First-principles data

Calculations on the (011) face of Th2VN3 (Immm, No. 71) with r2SCAN yield a surface formation energy of 1.93 J/m².
Experiment gives AlO(OH) (Cmc21) a volume of 8.16 Å³/atom (diffraction). Calculations on AlO(OH) (Cmc21, No. 36) with r2SCAN+rVV10 yield a V/N of 7.9 Å3/atom.
Calculations on the (010) surface of Lu4In2Se7 (Amm2) with r2SCAN+rVV10 yield a surface formation energy of 0.45 J/m².
Calculations on K4Ca(CN2)3 (R-3m) with HSE06 yield a calculated smallest direct gap of 4.55 eV, a ρ_calc of 2.25 g/cc and a decomposition energy ΔEd (compound minus competing phases) of -9 meV atom⁻¹.